First-principles data

| compound | space group | case | functional | volume [Å³ per atom] | expt. |
|---|---|---|---|---|---|
| Pb4MgS3Se2 | I4mm | - | HSE | 26.4 | - |
| LaRuNi | Imma | - | r²SCAN+SOC | 17.5 | - |
| CoB | Pnma | +1.5% biaxial strain in the (010) plane | r²SCAN | 7.7 | unstrained CoB (Pnma): volume = 7.86 Å³/atom (diffraction) |
| SrCaTi2SnO8 | Cm | - | Hartree-Fock | 13.6 | - |